## GeSi₂O₆ in C2
PBE+D3(BJ) results
calculated largest energy gap near the Fermi level: 4.787 eV
calculated occupied-unoccupied gap: 4.787 eV

## ordered Ba₀.₇₅Sr₀.₂₅MoO₄ in P1, V_O[0] (site 2 of 16), simulation box of 24 atoms
HSE06@PBE results
calculated largest energy gap near the Fermi level: 3.254 eV
calculated occupied-unoccupied gap: 2.417 eV

## GaAlO₃ in Cm, Cd_Ga (4-fold site), 1 out of 6
AM05 results
calculated largest energy gap near the Fermi level: 2.944 eV
calculated occupied-unoccupied gap: 0.000 eV
observed: GaAlO3 (alloy, R-3c): band gap 6.45 eV (film, XPS energy-loss onset)

## ordered Hf₀.₂₅Zr₀.₇₅O₂ in I4̄2m, Y_Zr (site 1 of 2), 1 out of 12
DFT-PBEsol results
remark: doubtful: the moment doesn't fit the electron count, so bands are partly filled on this k-mesh
calculated largest energy gap near the Fermi level: 4.099 eV
calculated occupied-unoccupied gap: 0.000 eV

## ordered Ga₀.₈Al₀.₂P in R3m
revPBE results
calculated largest energy gap near the Fermi level: 1.624 eV
calculated occupied-unoccupied gap: 1.624 eV

## Na₆SnWO₈ in P2, V_O[0] (site 4 of 4), simulation box of 32 atoms
PBE0@PBE results
calculated largest energy gap near the Fermi level: 3.631 eV
calculated occupied-unoccupied gap: 3.631 eV

## ordered Ge₀.₇Si₀.₃ in Cm, In_Si (site 3 of 3), 1 out of 9
DFT-r2SCAN results
calculated largest energy gap near the Fermi level: 0.397 eV
calculated occupied-unoccupied gap: 0.000 eV

## ordered Cd₀.₅Zn₀.₅Se in P3m1, As_Se (next to 3 Cd and 1 Zn), 1 out of 18
DFT-r2SCAN results
calculated largest energy gap near the Fermi level: 0.842 eV
calculated occupied-unoccupied gap: 0.000 eV
observed: undoped Cd0.5Zn0.5Se (alloy, F-43m): band gap 2.1 eV (experimental value quoted from Adachi's 2009 compilation)

## In₄Ga₂Se₅S, Ga_In[0] (site 2 of 4) in a sheet, simulation box of 36 atoms
HSE06@PBE results
calculated largest energy gap near the Fermi level: 2.473 eV
calculated occupied-unoccupied gap: 2.473 eV

## PbPTe₃, As_P in a sheet, 1 out of 6
DFT-PBEsol results
calculated largest energy gap near the Fermi level: 0.890 eV
calculated occupied-unoccupied gap: 0.890 eV

## Al₃P₂As in P3m1, Te_As, 1 out of 4
PBE+D3(BJ) results
calculated largest energy gap near the Fermi level: 1.114 eV
calculated occupied-unoccupied gap: 0.000 eV

## K₃SbO₄ in P2/c
HSE06@PBE results
calculated largest energy gap near the Fermi level: 3.717 eV
calculated occupied-unoccupied gap: 3.717 eV

## CdZn5O6 in P3m1
DFT-PBE results
calculated largest energy gap near the Fermi level: 0.242 eV
calculated occupied-unoccupied gap: 0.242 eV

## orthorhombic lanthanum dititanate in Cmc2₁, vanadium at the titanium position (site 2 of 2), 1 out of 8
DFT-HSE06 results
remark: doubtful
calculated largest energy gap near the Fermi level: 3.163 eV
observed: undoped La2Ti2O7 (monoclinic perovskite, P21): band gap 3.8 eV

## Sb₂SeTe₂ in R3m
PBE+D3(BJ) results
calculated largest energy gap near the Fermi level: 0.227 eV
calculated occupied-unoccupied gap: 0.227 eV
observed: Sb2SeTe2 (alloy, R-3m): band gap 0.24 eV (300 K, infrared transmission)

## SnSe2O6 in P21/c
HSE06@PBE results
calculated largest energy gap near the Fermi level: 4.776 eV
calculated occupied-unoccupied gap: 4.776 eV